DFT results

1. oP10-CrB4: PBEsol atomic volume 7.2 Å³ per atom [observed: CrB4 (Immm): volume 7.45 Å³/atom (diffraction)]
2. Mg2InGa3O8 (R-3m): PBE+D3 atomic volume 11.3 Å³ per atom
3. NbSSe (Pm): PBE+D3(BJ) atomic volume 19.8 Å³ per atom
4. Ti2GaAs3 (P-6m2): PET-OMAD-S (machine-learned potential) atomic volume 17.9 Å³ per atom
5. MoSiC2 (R3m): PBE atomic volume 11.7 Å³ per atom
6. CaBrCl (P2/m): PET-OMAD-S+D3(BJ) (machine-learned potential) atomic volume 28.9 Å³ per atom
7. PdNiAlBi (Pmn21): MACE-MPA-0 (machine-learned potential) atomic volume 17.4 Å³ per atom
8. bct Si (I4/mmm): MACE-MPA-0 (machine-learned potential) atomic volume 21.5 Å³ per atom [observed: Si (Fd-3m): volume 20.02 Å³/atom (298 K, diffraction)]